With optB88-vdW, we obtain for HfW2VO8 in P-4m2 (on the lattice of HfTi2VO8) a density of electronic states g(E) within roughly 0.4 eV on either side of the Fermi level of 0.466 states/eV per atom, a spin polarization around the Fermi energy of 14.88 % and a largest local magnetic moment (spin contribution) of 1.583 μ_B.
With revPBE, we obtain for ordered PbSe0.5Te0.5 in R-3m, no. 166 ((0001) plane strained biaxially by +1%) a calculated min. direct gap of 0.581 eV. As measured, unstrained PbSe0.5Te0.5 (alloy, Fm-3m) has a band gap of 0.3 eV (300 K, optical gap).
With PBE, we obtain for GeSi9C2 in P3m1 (+1.5% biaxial strain in the (0001) plane) an out-of-plane strain ε_⊥ for the (0001) orientation of -0.570 %.
Calculations on anatase hafnium dioxide in I41/amd, no. 141 ((001) plane strained biaxially by -1%) with r²SCAN (remark: without LO-TO splitting) yield a highest-frequency Γ mode without LO–TO splitting of 692 cm-1. Experiment gives unstrained HfO2 (P21/c) a highest zone-centre phonon of 773 cm⁻¹ (Raman scattering).
Calculations on an isolated sheet of MoWS2Te2 with PBEsol (remark: doubtful) yield an E_vac − E_CBM of 3.28 eV.
Calculations on YIn2N3 in P-3m1 (on the lattice of YSc2N3) with PBE yield a compression modulus of 223 GPa.
Calculations on YSc2N3 in Cmcm, no. 63 (ε_[010] = -0.75%, uniaxial) with r²SCAN yield an atomic volume of 14.6 Å^3/atom.
With PET-OMAD-S (machine-learned potential), we obtain for Hf2Zr4C3N3 in C2/m, no. 12 ((100) plane strained biaxially by -2.4%) an atomic volume of 11.7 Å^3/atom.
Calculations on an isolated sheet of MoSeTe with rSCAN yield a hole effective mass m_h* harmonically averaged over directions of 0.753 m_0.
Calculations on Sb2STe2 in Cm (at 6 GPa) with LDA yield a calculated energy gap of 0.00 eV.
Calculations on Sn2NbSe3Te3 in P3m1, no. 156 (in the Sn2VSe3Te3 lattice) with r2SCAN+rVV10 yield a density of electronic states g(E) within roughly 0.2 eV on either side of the Fermi level of 0.519 states/eV per atom.
With optB86b-vdW, we obtain for Co2Ag2AlAs in P3m1, no. 156 an atomic volume of 14.9 Å^3/atom.
With PBEsol+D3(BJ), we obtain for InGa5N6 in Cm, no. 8 a calculated min. direct gap of 1.252 eV.
Calculations on Zn6SSe5 in R3, no. 146 with BLYP (remark: doubtful: it includes the strain energy of another functional's geometry) yield a formation enthalpy of -0.75 eV per atom.
Calculations on NaCl-type sodium bromide ((001) plane strained biaxially by -1.2%) with LAK yield an electron effective mass m* of 0.33 m_0.
Calculations on AlB2N3 in P3m1 with PET-OMat-S (machine-learned potential) yield an atomic volume of 7.5 Å^3/atom.
Calculations on Sr3ZrTi2O9 in P-3m1 (+0.75% biaxial strain in the (11-20) plane) with PBEsol yield an E(ε) − E(0) of 1.305 meV/atom and a mean in-plane stress σ_∥ (positive = tensile) of 2.448 GPa.
With SevenNet-0 (machine-learned potential), we obtain for CoCu3 in Cmmm, no. 65 (ε_[100] = +1%, uniaxial) an atomic volume of 11.7 Å^3/atom.
With r²SCAN, we obtain for ordered Mg0.5Zn0.5Se in P4/mmm, no. 123 an atomic volume of 19.6 Å^3/atom.
Calculations on Ga4Al3P7 in R3m, no. 160 with PET-MAD-S 1.6 (machine-learned potential) yield a Debye temperature derived from elastic moduli of 458.1 K.
With r²SCAN, we obtain for RbZn2BO3Br2 in R32, no. 155 an atomic volume of 23.5 Å^3/atom.
Calculations on YAlN2 in P3m1, no. 156 ((0001) plane strained biaxially by -0.8%) with PBEsol yield an out-of-plane strain ε_⊥ for the (0001) orientation of 0.930 %.
With PBE, we obtain for Ta in Im-3m a stiffness matrix element C44 of 80.80 GPa, a Voigt-Reuss-Hill Poisson ratio ν_VRH of 0.343, a speed of sound (longitudinal, polycrystalline) of 4.169 km s⁻¹, a polycrystalline transverse sound velocity of 2.039 km s⁻¹ and a Debye temperature derived from elastic moduli of 259.2 K. When it is measured, the C44 is 82.6 GPa (cubic, single crystal, 298 K), the Poisson's ratio is 0.35 (bcc, soft annealed), the longitudinal speed of sound is 4.1 km/s (polycrystal, 293 K), the transverse speed of sound is 2.031 km/s (298 K, quasi-isotropic) and the Debye temperature is 240 K (compiled low-temperature limit).
Calculations on Sr3GeSe4 in Pm-3m, no. 221 with PET-MAD-S 1.6 (machine-learned potential) yield an isotropic shear modulus μ (Hill approximation) of 30.74 GPa, a VRH-averaged elastic modulus E of 76.04 GPa, a stiffness matrix element C11 of 113.3 GPa, a stiffness matrix element C12 of 15.62 GPa, a stiffness matrix element C44 of 22.34 GPa and a Voigt-Reuss-Hill Poisson ratio ν_VRH of 0.237.